Compound	Space group	System	experiment	Functional	Remark	Top optical phonon [cm-1]
Zr$_2$CSb	P6$_3$/mmc	-	-	DFT-PBEsol	without LO-TO splitting	556
Ta$_2$ZrNbN$_4$	Pmm2	-	-	MACE-MPA-0 (machine-learned potential)	without LO-TO splitting	626
RuGe2	C2/m	-1% uniaxial strain along [100]	-	DFT-r2SCAN	without LO-TO splitting	336
rock salt PbSe	Fm$\bar{3}$m	sheared by +2.25% between the [110] and [001] axes	unstrained PbSe (rock-salt, Fm-3m): zone-centre TO phonon 5.5 meV	DFT (LDA)	without LO-TO splitting	68
Cd2Ni3Si	R-3m	-	-	DFT (LDA)	without LO-TO splitting	426
IrCo3Al4	P4/mmm	-	-	PET-OMat-S (machine-learned potential)	without LO-TO splitting	421
TaSr$_2$RbO$_5$	Immm	-	-	DFT-PBEsol	without LO-TO splitting	696
SnNa$_2$K$_2$O$_4$	C2/m	-	-	DFT-PBEsol	without LO-TO splitting	502
MgZn3O4	P-4m2	+3% biaxial strain in the (001) plane	-	DFT-PBEsol	without LO-TO splitting	563
TaNb2Te6H3	Cm	-	-	SevenNet-0+D3(BJ) (machine-learned potential)	without LO-TO splitting	1113
ordered BeSe$_{0.4}$Te$_{0.6}$	I$\bar{4}$m2	-	-	GFN1-xTB (tight binding)	without LO-TO splitting	677
Cu3AsSe4	P-43m	-	-	DFT-r2SCAN	without LO-TO splitting	217
CaAu	Cmcm	-	-	DFT-HSE06	without LO-TO splitting	182
CoSi	Pnma	(001) biaxial strain, ε = -2.4%	unstrained CoSi (B20 cubic, P213): highest zone-centre phonon 423.4 cm⁻¹ (single crystal, 40 K, inelastic neutron scattering)	DFT-r2SCAN	without LO-TO splitting	505
GaIn$_5$Rh$_4$Ru$_2$	I4mm	uniaxially strained by +1% along [110]	-	PET-MAD-S 1.6 (machine-learned potential)	without LO-TO splitting	229
Al$_3$BN$_4$	P$\bar{4}$3m	P = 6 GPa	-	DFT-PBEsol	without LO-TO splitting	776
Sn$_2$Co	Fm$\bar{3}$m	+1% equibiaxial strain in (001), other strain components zero	-	MACE-MPA-0 (machine-learned potential)	without LO-TO splitting	179
CrCu$_2$S$_4$	I$\bar{4}$2m	P = 8 GPa	-	rVV10	without LO-TO splitting	472
Al6N2P2SbAs	P1	-	-	DFT-PBEsol	without LO-TO splitting	662
Cu3Al	I4/mmm	-	-	SG4	without LO-TO splitting	297
PbAs$_2$O$_6$	P$\bar{3}$1m	-	-	DFT-PBEsol	without LO-TO splitting	713
ScAlN2	P-4m2	at 6 GPa	-	DFT-r2SCAN	without LO-TO splitting	693
Al$_4$InN$_4$Sb	R3m	-	-	DFT-PBEsol	without LO-TO splitting	828
BiOsBa$_2$O$_6$	R$\bar{3}$	uniaxially strained by -0.75% along [1$\bar{1}$00]	-	DFT-PBEsol	not the ground state; doubtful: the cells may differ in a second way, such as a distortion that only some of them made, so their differences needn't come from the stated change; without LO-TO splitting	716